DFT results

- V2IrNi2Si4 [P3m1, No. 156]: SCAN net magnetization 0.20 μ_B/atom
- Ni3PdPt4Pb4 [I4mm]: PET-OMat-S (machine-learned potential) VRH shear modulus G 23.67 GPa, isotropic Young's modulus in the Voigt–Reuss–Hill (VRH) scheme 66.17 GPa, C11 166.1 GPa, C12 65.25 GPa, C13 88.33 GPa, C33 155.1 GPa
- LiLuO2 [I41/amd, No. 141], -0.75% biaxial strain in the (110) plane: TASK me* 0.63 m_0
- Cu3SbSe4 [I-42m, No. 121], +2% uniaxial strain along [001]: AM05 calculated band gap 0.00 eV; vs experimental value: unstrained Cu3SbSe4 (I-42m): band gap = 0.31 eV
- Cu5AgP [P4/mmm, No. 123]: PET-OMat-S (machine-learned potential) VRH shear modulus G 31.28 GPa, isotropic Young's modulus in the Voigt–Reuss–Hill (VRH) scheme 86.27 GPa, C11 162.5 GPa, C12 88.09 GPa, C13 104.2 GPa, C33 152.8 GPa
- ZnIn2GeO6 [R3]: SevenNet-l3i5+D3(BJ) (machine-learned potential) C44 44.38 GPa, Poisson's ratio from the Hill-averaged bulk and shear moduli 0.325, longitudinal sound velocity vl (polycrystalline) 5.644 km s⁻¹, transverse wave speed cT in a polycrystalline solid 2.876 km s⁻¹, ΘD (elastic) 425.4 K
- CoAu7Si2 [I4/mmm, No. 139], on the lattice of CoPt7Si2: DFT-LDA net magnetization 0.16 μ_B/atom
- Bi2S3 [P21/m, No. 11]: SOGGA ΘD (elastic) 151.8 K